Calculated properties

compound; symmetry; case; observed; theory; calculated bandgap [eV]
ScAl2GaN4; Cm; at 7.5 GPa; -; DFT (PBE); 3.29
Li2TiO3; C2/c, #15; -2.4% equibiaxial strain in (001); -; HSE06 hybrid DFT; 3.92
ScSnSbS4; -; isolated sheet; -; r2SCAN meta-GGA; 1.17
HfTiN2; P-6m2; -1% biaxial strain in the (10-10) plane; -; DFT (PBE); 0.00
TiMoS4; P-6m2, #187; -; -; HSE03; 0.00
SbGa3Al2N6; P3m1; -; -; HSE06+D3(BJ)-ATM; 0.00
HfZrI8; P2, #3; -; -; DFT-LDA; 1.69
Ba2CdOsO6; Fm-3m; at 3 GPa; -; DFT (PBEsol); 0.00
antifluorite Mg2Ge; Fm-3m; -; band gap = 0.74 eV (extrapolated to 0 K); HSE06 hybrid DFT; 0.53
Mo2S3Se; P3m1, #156; -3% equibiaxial strain in (0001); Mo2S3Se (alloy, P63/mmc): optical gap = 1.79 eV (1 layer, photoluminescence); PBE+D3(BJ); 0.78
SiO2; Pna21, #33; -2.25% strain along the [001] axis, no transverse cell relaxation; unstrained SiO2 (quartz, P3121): band gap = 9.0 eV (approximate); DFT (PBE); 5.67
Ge2Si; Imm2; -; -; r2SCAN meta-GGA; 0.74